Calculated properties

Task: estimate the r2SCAN result for Y2Sc2AlInSb6 in P2/m.
Answer: mean distance between the antimony site and the 6 closest atoms 3.017 Å

Task: estimate the PET-MAD-S 1.6 (machine-learned potential) result for In4GaP3Sb2 in R3m.
Answer: average volume per atom 28 Å^3/atom

Task: estimate the PBE result for Li6ZnO4 (lithium zinc oxide) in P42/nmc.
Answer: a-axis lattice constant 6.569 Å, unit cell dimension c 4.680 Å, density 2.813 g/cm³ and average nearest-neighbor distance 1.941 Å

Q: What does SevenNet-l3i5 (machine-learned potential) give for Ga2Al3As3Sb2 in R3m (+2% biaxial strain in the (11-20) plane)?
A: The average volume per atom is 27 Å^3/atom.

Task: estimate the MACE-MPA-0 (machine-learned potential) result for BeSe (beryllium selenide) in P42/mnm.
Answer: average volume per atom 19 Å^3/atom

Q: What does PET-OMat-S (machine-learned potential) give for chalcopyrite CdSnP2 in I-42d?
A: The elastic stiffness coefficient c44 is 40.75 GPa, the ν (Hill average) is 0.274, the aggregate compressional wave velocity VP is 4.512 km/s, the transverse sound velocity vt of the polycrystalline aggregate is 2.519 km/s and the Debye temperature from elastic constants is 281.1 K.
Experimentally, it has a Debye temperature of 264 K (chalcopyrite).

Q: What does PET-MAD-S 1.6 (machine-learned potential) give for cubic CsSnI3 in Pm-3m (-0.8% biaxial strain in the (111) plane)?
A: The average volume per atom is 48 Å^3/atom.
As measured, unstrained CsSnI3 (Pnma) has a volume of 43.59 Å³/atom (300 K, diffraction).

Task: estimate the PET-OMat-S (machine-learned potential) result for Cu3PSb in Pmm2.
Answer: Hill-averaged shear modulus GH 27.97 GPa and E_Hill 74.88 GPa

Task: estimate the BLYP result for BaSrRu2O6 (barium strontium ruthenium oxide) in Fm-3m.
Answer: total magnetic moment per atom 0.3 μB/atom

Task: estimate the PBE result for Mn3IrC (manganese iridium carbide) in P-4m2 (on the lattice of Mn3IrN).
Answer: DOS near EF (about ±0.4 eV) 0.753 states/eV per atom and largest atomic spin magnetic moment 2.375 μB

Task: estimate the PBEsol result for a 2D sheet of VSnSe4 (vanadium tin selenide) (+1% uniaxial strain in its plane, at right angles to a shortest lattice vector).
Answer: resulting in-plane strain in the transverse direction -0.228 %

Task: estimate the MEAM (force field) result for hcp iridium in P63/mmc (-3% biaxial strain in the (0001) plane).
Answer: average volume per atom 14 Å^3/atom
Measurements on unstrained Ir (Fm-3m) find a volume of 14.15 Å³/atom (diffraction).

Q: What does rev-vdW-DF2 give for NbSnS2Se2 in P3m1?
A: The average volume per atom is 22 Å^3/atom.

Task: estimate the PW91 result for WNbO4 (tungsten niobium oxide) in Cmmm (on the lattice of WVO4).
Answer: DOS near EF (about ±0.2 eV) 0.504 states/eV per atom

Q: What does r2SCAN give for Ga5YN6 in P3m1?
A: The directionally averaged hole effective mass (harmonic mean) is 0.635 m0.

Q: What does rigid-ion Morse (force field) give for Mg2SnSiO6 in R3 (remark: without LO-TO splitting)?
A: The highest phonon wavenumber at q = 0 (without LO–TO splitting) is 830 cm^-1.

Task: estimate the WC result for YAl4BN6 in P3m1.
Answer: calculated bandgap energy 2.0 eV

Task: estimate the LDA result for CdI2-type cobaltous iodide (remark: not the ground state).
Answer: DOS near EF (about ±0.2 eV) 0.769 states/eV per atom, mean Fermi speed 2.851 10⁵ m/s, spin polarisation of the electronic states near the Fermi level 74.46 % and largest atomic spin magnetic moment 0.823 μB

Q: What does PBE+D3(BJ) give for VPt2Se6 (vanadium platinum selenide) in P-3m1?
A: The average volume per atom is 20 Å^3/atom.

Task: estimate the SevenNet-l3i5+D3(BJ) (machine-learned potential) result for Ga8Te3Se3S2 in Pm (remark: without LO-TO splitting).
Answer: highest phonon wavenumber at q = 0 (without LO–TO splitting) 282 cm^-1

Task: estimate the GFN1-xTB (tight binding) result for GaAlP2 (gallium aluminum phosphide) in R3m (-2.25% biaxial strain in the (11-20) plane).
Answer: average volume per atom 21 Å^3/atom

Q: What does revTPSS give for a sheet of Bi4Se3Te3 (remark: doubtful)?
A: The ionization energy is 5.5 eV.

Q: What does LDA give for Na3SbS3 (trisodium thioantimonite) in R3c?
A: The calculated bandgap energy is 2.4 eV.

Task: estimate the PBE+U result for NaLi2FeO3 (sodium lithium iron oxide) in P42/mnm.
Answer: total magnetic moment per atom 0.0 μB/atom

Q: What does PW91 give for In8GeSiO16 in P-1 (at 2 GPa)?
A: The calculated Eg^dir is 1.267 eV.

Q: What does PBEsol give for hcp yttrium in P63/mmc?
A: The DOS near EF (about ±0.2 eV) is 1.947 states/eV per atom, the free-carrier plasma energy averaged over all directions is 4.147 eV, the in-plane Drude plasma frequency is 3.488 eV, the c-axis Drude plasma frequency is 5.221 eV, the direction-averaged ρλ is 9.829 10⁻¹⁶ Ω m² and the basal-plane ρλ is 13.97 10⁻¹⁶ Ω m².

Task: estimate the MACE-MPA-0+D3(BJ) (machine-learned potential) result for In3GaP4 in P-43m (-1% uniaxial strain along [110]).
Answer: frequency of the lowest Γ-point optical mode (negative values denote imaginary frequencies) 64.71 cm^-1

Q: What does PBE give for YGaAl2O6 in R3?
A: The average volume per atom is 10 Å^3/atom.

Q: What does PBE give for Ge2Si3 in Cm?
A: The calculated bandgap energy is 0.5 eV.

Task: estimate the PBEsol result for Ti3AlN4 (titanium aluminum nitride) in Pm-3m.
Answer: DOS near EF (about ±0.2 eV) 0.375 states/eV per atom

Q: What does PBEsol give for WC-type tantalum(III) nitride?
A: The elastic stiffness coefficient c33 is 858.1 GPa and the elastic stiffness coefficient c44 is 255.3 GPa.

Task: estimate the LDA result for the Ti-Mo-Ru compound TiMo3Ru4 in Cmmm.
Answer: DOS near EF (about ±0.2 eV) 0.597 states/eV per atom